PBEsol run on Bi2SbTe3 (#164) finished: volume per atom = 31.2 A^3/atom
vdW-DF-C09 run on rutile VO2 finished: density of states N(E) averaged over approximately E_F ± 0.2 eV = 0.506 states/eV per atom, near-E_F spin polarization = 92.27 %, largest on-site spin moment = 1.004 Bohr magnetons
r2SCAN run on AlCl3, two-dimensional structure finished: IP = 8.31 eV
r2SCAN run on Cd3P2 (Pn-3m) finished: volume per atom = 23.8 A^3/atom; vs measured: volume 22.25 Å³/atom (diffraction)
LDA run on Hf2NbCN2 (#107), at the lattice parameters of Hf2ZrCN2 finished: density of states N(E) averaged over approximately E_F ± 0.2 eV = 0.306 states/eV per atom
PBE run on TlPbI3 (Pm-3m) finished: calculated direct band gap = 1.425 eV; vs measured: TlPbI3 (Cmcm): band gap 2.3 eV
PBEsol run on Sn2GeSi (R3m) finished: density of states N(E) averaged over approximately E_F ± 0.2 eV = 0.199 states/eV per atom, Fermi-surface average of v_F = 5.100 10⁵ m/s
LDA run on InGa2AlSb4 (#6) finished: volume per atom = 29.3 A^3/atom
PET-OMAD-S (machine-learned potential) run on ordered Nb1.5Ta1.5Al (#155) (remark: without LO-TO splitting) finished: highest Γ-point phonon frequency = 282 cm⁻¹
MACE-MPA-0 (machine-learned potential) run on Zr2MoN3 (#71) finished: volume per atom = 11.6 A^3/atom
LDA run on SnGe (I-4m2) finished: density of states N(E) averaged over approximately E_F ± 0.2 eV = 0.424 states/eV per atom, Fermi-surface average of v_F = 12.81 10⁵ m/s
LDA run on TaReS2Se2 (#156) finished: magnetic moment = 0.00 μB/atom
r2SCAN run on In7AlP7As (#6), +0.5% equibiaxial strain in (001) finished: directionally averaged hole effective mass (harmonic mean) = 0.195 m_e, strain-induced change in total energy = 0.561 meV per atom, average in-plane stress (tensile positive) = 0.732 GPa
r2SCAN run on MnPtAs (#216) finished: magnetic moment = 1.37 μB/atom
PBEsol run on L10 PdFe (P4/mmm) finished: magnetic moment = 1.62 μB/atom; vs measured: Fe0.5Pd0.5 (alloy, Fm-3m): saturation moment per atom 1.604 μB
PET-MAD-S 1.6 (machine-learned potential) run on InGaAl2N4 (#156), [0001] axis strained uniaxially by +3% finished: volume per atom = 12.1 A^3/atom
LDA run on ordered Si0.5Ge2.5N4 (#6), [010] axis strained uniaxially by -0.5% finished: m_e* = 0.33 m_e
PET-OMAD-S (machine-learned potential) run on InGa2As3 (Cm), +3% shear strain between [100] and [010] finished: strain-induced change in total energy = 1.899 meV per atom, σ_shear = 0.827 GPa
LDA run on SnSSe (#164) (remark: doubtful: it includes the strain energy of another functional's geometry) finished: formation energy per atom = -0.42 eV atom⁻¹
HSE06@PBE run on SrGeO3 (#155), at a pressure of 5 GPa finished: calculated bandgap = 3.03 eV; vs measured: SrGeO3 (cubic perovskite, Pm-3m) at ambient pressure: band gap 2.7 eV
PBE0@PBE run on MoSe2, two-dimensional structure finished: calculated direct band gap = 2.798 eV
vdW-DF-C09 run on Pb2NbSnO6 (P4/mmm) finished: density of states N(E) averaged over approximately E_F ± 0.2 eV = 0.298 states/eV per atom
PBEsol run on ScBiIn2O6 (#164), at the lattice parameters of YBiIn2O6 finished: calculated bandgap = 1.23 eV
LDA run on 1T-CoTe2 finished: DOS at E_F = 0.519 states/eV per atom, Fermi-surface average of v_F = 5.636 10⁵ m/s